First-principles data

formula & space group & case & method & remark & magnetization M [μB per atom] & experiment \\
\hline
Fe₄HfPd & F4̄3m, no. 216 & - & DFT-PBEsol & - & 1.31 & - \\
Fe₃Mn₂ & Fmmm, no. 69 & - & AM05 & - & 1.62 & - \\
LaMn2Ge2N & Cmmm & -2% biaxial strain in the (001) plane & HSE03 & - & 0.00 & - \\
CoGeMn₂ & F4̄3m, no. 216 & +4.5% shear strain between [110] and [001] & DFT-HSE06 & doubtful: the run may have ended in a false, metastable or unconverged electronic or spin state & 2.25 & unstrained CoGeMn2 (F-43m): saturation moment per atom = 0.7475 μB (polycrystal, 5 K, SQUID) \\
ScCo2Sn & Fm-3m & - & DFT (LDA) & - & 0.25 & saturation moment per atom = 0.255 μB (at 4.2 or 5 K) \\
AgEuFSe & P4/nmm, no. 129 & +3% uniaxial strain along [110] & r2SCAN+SOC & - & 1.74 & - \\
Au₃Rh₂ & I4/mmm, no. 139 & - & DFT (LDA) & - & 0.09 & - \\
Cl₆CrCsNa & P312, no. 149 & on the lattice of CsNaMoCl6 & MVS & - & 0.22 & - \\
CoPt₃ & Pm3̄m, no. 221 & +3% biaxial strain in the (001) plane, other dimensions held & DFT-PBEsol & - & 0.76 & unstrained Co0.25Pt0.75 (Pm-3m): saturation moment per atom = 0.61 μB \\
Co₅MnPd₂ & I4/mmm, no. 139 & - & DFT-HSE06 & - & 1.84 & - \\
CoO₆PbRu & P312, no. 149 & at 4 GPa & DFT-r2SCAN & - & 0.33 & - \\
MnNiSe2 & P-4m2 & - & rVV10+SOC & doubtful: the run may have ended in a false, metastable or unconverged electronic or spin state & 0.62 & - \\